{"formula": "MoCo2Al", "sg": "No. 225", "xc": "LDA", "softest optical mode frequency at q = 0 (negative if unstable) [cm-1]": 165.8}
{"formula": "Cu4BN2Cl", "sg": "No. 123", "xc": "vdW-DF-cx", "V/N [Å³/atom]": 12.0}
{"formula": "Al5InTe3Se3", "case": "2D sheet", "xc": "HSE06@PBE", "remark": "doubtful", "E_vac − E_CBM [eV]": 3.35}
{"formula": "Ga2AlAs3", "sg": "No. 20", "xc": "r2SCAN+D3(BJ)", "remark": "doubtful: it includes the strain energy of another functional's geometry", "energy difference ΔE with respect to the I-4m2 ordered configuration [meV/atom]": 0.535}
{"formula": "Ag2CuIn", "sg": "No. 156", "xc": "PET-OMat-S (machine-learned potential)", "V/N [Å³/atom]": 18.3}
{"formula": "Al3Ni2", "sg": "R-3m", "xc": "r2SCAN", "DOS near EF (about ±0.2 eV) [states/eV per atom]": 0.606}
{"formula": "Zn4S2SeTe", "sg": "No. 25", "case": "biaxially strained by -2% in the (010) plane", "xc": "TPSS", "remark": "doubtful", "mh* (harmonic average over directions) [m_0]": 0.308}
{"formula": "GeTiO4", "sg": "No. 65", "case": "lattice parameters set to GeSiO4 values", "xc": "r2SCAN", "mh* (harmonic average over directions) [m_0]": 1.404}
{"formula": "TbEu2Co3Pb", "sg": "No. 63", "xc": "PBE+U", "unit cell dimension a [angstrom]": 4.298, "unit-cell parameter b [angstrom]": 11.17, "c lattice constant [angstrom]": 13.55}
{"formula": "cubic lithium bismuthide", "case": "+2.4% (001) biaxial strain, out-of-plane dimension fixed", "xc": "PBE", "computed band gap [eV]": 0.31, "lab value": "unstrained Li3Bi (Fm-3m): band gap 0.7 eV (thermal gap)"}
{"formula": "In2Al5P7", "sg": "No. 119", "xc": "SevenNet-l3i5 (machine-learned potential)", "formation energy from the elements [eV/atom]": -0.52}
{"formula": "M'-yttrium tantalate", "case": "input structure in space group P2/c", "xc": "GW (G0W0 from PBE)", "computed Eg^dir [eV]": 6.170, "lab value": "YTaO4 (C2/c): band gap 5.0 eV (transmittance)"}
{"formula": "SrBaRu2O6", "sg": "No. 123", "case": "-1.5% (001) biaxial strain, out-of-plane dimension fixed", "xc": "PBEsol", "DOS near EF (about ±0.2 eV) [states/eV per atom]": 0.538, "degree of spin polarisation around EF [%]": 6.38, "maximum spin magnetic moment on a single atom [μ_B]": 1.057, "mean biaxial stress (tension positive) [GPa]": -7.153}
{"formula": "Ga3Al2As4Sb", "sg": "No. 160", "xc": "PET-MAD-S 1.6 (machine-learned potential)", "remark": "without LO-TO splitting", "highest phonon wavenumber at q = 0 (without LO–TO splitting) [cm-1]": 378}
{"formula": "2H-MoTe2", "sg": "P63/mmc", "case": "+1.5% uniaxial strain along [11-20], other dimensions held", "xc": "HSE06", "computed Eg^dir [eV]": 1.349, "lab value": "MoTe2 (P63/mmc): smallest direct gap 1.06 eV (roughly, as the A exciton's energy, at an unstated temperature, by spectroscopic ellipsometry, on exfoliated multilayer flakes)"}
{"formula": "InTe", "sg": "C2/m", "case": "at 1.5 GPa", "xc": "LDA", "remark": "doubtful: it includes the strain energy of another functional's geometry", "enthalpy relative to the R3m phase [meV/atom]": -45.71}